Calculated properties

ordered Hf0.5Zr0.5N (P4/mmm)
functional: PET-OMAD-S (machine-learned potential)
incompressibility: 255 GPa

δ-GaSe
functional: PBE+D3(BJ)
incompressibility: 31 GPa
measured: GaSe (P-6m2): bulk modulus = 35.5 GPa (synchrotron X-ray diffraction in a diamond anvil cell)

VHfCN (P4/mmm)
functional: MACE-MPA-0 (machine-learned potential)
incompressibility: 244 GPa

Au1 Pd1 Sn8 (C222)
functional: PET-OMat-S (machine-learned potential)
incompressibility: 50 GPa

Ni3Ag3Sn2 (Pmm2)
functional: MACE-MPA-0 (machine-learned potential)
incompressibility: 97 GPa

TiSiO4 (F-43m)
functional: AM05
incompressibility: 115 GPa

Ag1 N1 O3 (R-3c), same cell size and shape as NaNO3
functional: MACE-MPA-0 (machine-learned potential)
incompressibility: 32 GPa
measured: unstrained Ag1 N1 O3 (Pbca): bulk modulus = 28.8 GPa

fcc Ir
functional: GFN1-xTB (tight binding)
incompressibility: 212 GPa
measured: bulk modulus = 355 GPa (fcc, 300 K)

ordered In2.5Al0.5N2As (Cm)
functional: GGA-PBEsol
incompressibility: 96 GPa

Cd1 Se2 Ta1 (P-6m2)
functional: rev-vdW-DF2
incompressibility: 44 GPa

Al3 Ga4 Sb7 (R3m)
functional: PET-OMat-S (machine-learned potential)
incompressibility: 47 GPa

L12 Ni3Pt (Pm-3m)
functional: GGA-PBE
incompressibility: 204 GPa